Calculations on Li3AgLu4Se8 [No. 164] with DFT (PBEsol) yield a bulk modulus of 52 GPa.
Calculations on Li3AgI4 [Amm2] with DFT (PBEsol) yield a lowest zone-center optical phonon frequency (negative if imaginary) of 23.37 cm⁻¹, a mean high-frequency relative permittivity of 3.754 and an isotropically averaged refractive index n(λ → ∞) of 1.938.
With r2SCAN meta-GGA, we obtain for 6H-zinc sulphide (ε_biax = -2% in the (10-10) plane) an average volume per atom of 19.1 A^3/atom. Measurements on unstrained ZnS (10-layer polytype, P63mc) find a volume of 19.76 Å³/atom (diffraction).
With DFT (PBEsol), we obtain for Y2Au4In3 [No. 164] a density of states within about 0.2 eV of the Fermi energy of 0.372 states/eV per atom.
With OFR2, we obtain for C7H8O2Te [No. 2] (remark: doubtful: it includes the strain energy of another functional's geometry) an E_f of -0.14 eV atom⁻¹.
With r²SCAN-L, we obtain for SrAg2Te2 [No. 139] an electron effective mass of 0.25 m_e.
With HSE06 hybrid DFT, we obtain for Pd8Pb2Bi [No. 12] a density of states within about 0.4 eV of the Fermi energy of 0.359 states/eV per atom.
With DFT (PBEsol), we obtain for Sr2FePbO6 [No. 87] (remark: not the ground state) a density of states within about 0.2 eV of the Fermi energy of 0.254 states/eV per atom, a spin polarisation near the Fermi level of -46.70 % and a largest on-site spin moment of 2.509 μ_B.
Calculations on Ni5Mn2Sb [No. 139] with HSE06 hybrid DFT (remark: doubtful: the run may have ended in a false, metastable or unconverged electronic or spin state) yield an average volume per atom of 12.9 A^3/atom.
Calculations on AlB2-type zirconium diboride [No. 191] ([0001] axis strained uniaxially by +2%) with r2SCAN meta-GGA yield an a of 3.155 angstrom, a c of 3.623 angstrom, a calculated density of 5.998 g/cm^3, a mean nearest-neighbour distance of 2.071 angstrom, a shortest center-to-vertex distance in the Zr coordination polyhedron of 2.569 angstrom and a maximum distance from Zr to its first-shell neighbors of 2.569 angstrom. In experiments on unstrained ZrB2 (AlB2 type, P6/mmm), a = 3.17 Å. In experiments on unstrained ZrB2 (P6/mmm), the density is 6.09 g/cm³ (X-ray density).
Calculations on zinc tungstate (ZnWO4) [No. 13] (lattice parameters set to MnWO4 values) with WC (remark: doubtful) yield a mh* (harmonic average over directions) of 1.988 m_e.
Calculations on Ag7Pt [C2/m] with DFT (PBEsol) yield a density of states within about 0.2 eV of the Fermi energy of 0.306 states/eV per atom, a G_VRH of 39.24 GPa, a Hill-averaged Young's modulus of 107.3 GPa, a Poisson's ratio (Hill) of 0.367, a polycrystalline longitudinal sound velocity of 3.940 km s⁻¹ and a vt (polycrystal) of 1.805 km s⁻¹.